Simulation summary

Calculations on Pd1 Sr8 Zn2 [No. 12] with r2SCAN+rVV10 yield a net magnetic moment μ of 0.00 Bohr magnetons per atom.
With r2SCAN, we obtain for Ba5Ge2Bi [I4/mcm] a net magnetic moment μ of 0.00 Bohr magnetons per atom.
With optB86b-vdW, we obtain for pyrochlore Cd2Re2O7 a net magnetic moment μ of 0.00 Bohr magnetons per atom.
Calculations on La1 Sr1 Zn3 [No. 63] with r2SCAN yield a net magnetic moment μ of 0.00 Bohr magnetons per atom.
With vdW-DF2, we obtain for MoPt2-type VPt2 a net magnetic moment μ of 0.00 Bohr magnetons per atom.
Calculations on Cr1 Mn1 O12 V4 [No. 1] with r2SCAN+U yield a net magnetic moment μ of 0.00 Bohr magnetons per atom.
With r2SCAN, we obtain for Mg4 Sc1 Y1 [No. 12] a net magnetic moment μ of 0.00 Bohr magnetons per atom.
With r2SCAN, we obtain for CaCu5-type LaCo5 a net magnetic moment μ of 1.32 Bohr magnetons per atom. Experiment gives it a saturation moment per atom of 1.41 μB (4.2 K, magnetization).